Computed values

orthorhombic Cd₂SnMgO₄ in Pmm2, No. 25, (001) in-plane biaxial strain of +1.6%, no out-of-plane cell relaxation
functional: rev-vdW-DF2
calculated smallest direct gap: 1.623 eV

trigonal WMoSTe₃ in P3m1, No. 156, +1.2% uniaxial strain parallel to [1-100]
functional: DFT (LDA)
remark: doubtful: the gap is so narrow that the bands may be crossed or inverted
calculated smallest direct gap: 0.279 eV

tetragonal ordered Sn₀.₁Si₀.₄Ge₀.₅ in I-4, No. 82, under uniaxial strain of +2% in the [100] direction, other dimensions fixed
functional: DFT-r2SCAN
calculated smallest direct gap: 1.311 eV

hexagonal CdS in P6₃mc, No. 186
functional: DFT-HSE06
calculated smallest direct gap: 2.106 eV
experimental value: CdS (zincblende, F-43m): band gap = 2.53 eV

tetragonal KLiSnN₂ in P-4m2, No. 115, (100) in-plane biaxial strain of +1%, no out-of-plane cell relaxation
functional: HSE06@PBE
calculated smallest direct gap: 1.609 eV

wurtzite BeSe
functional: GW (G0W0@PBE)
calculated smallest direct gap: 5.331 eV
experimental value: BeSe (zincblende, F-43m): smallest direct gap = 5.5 eV (direct gap at zone centre)

trigonal Mo₄SSe₅Te₂ in P3m1, No. 156, 15% unlike-species pairs, P3m1 ordering
functional: PBE+D3(BJ)
calculated smallest direct gap: 0.619 eV

tetragonal Sr₂MgWO₆, at 10 gigapascals
functional: HSE06@PBE
calculated smallest direct gap: 4.873 eV
experimental value: Sr2MgWO6 (I4/m) at ambient pressure: optical gap = 3.6 eV (at room temperature, from the onset of optical absorption)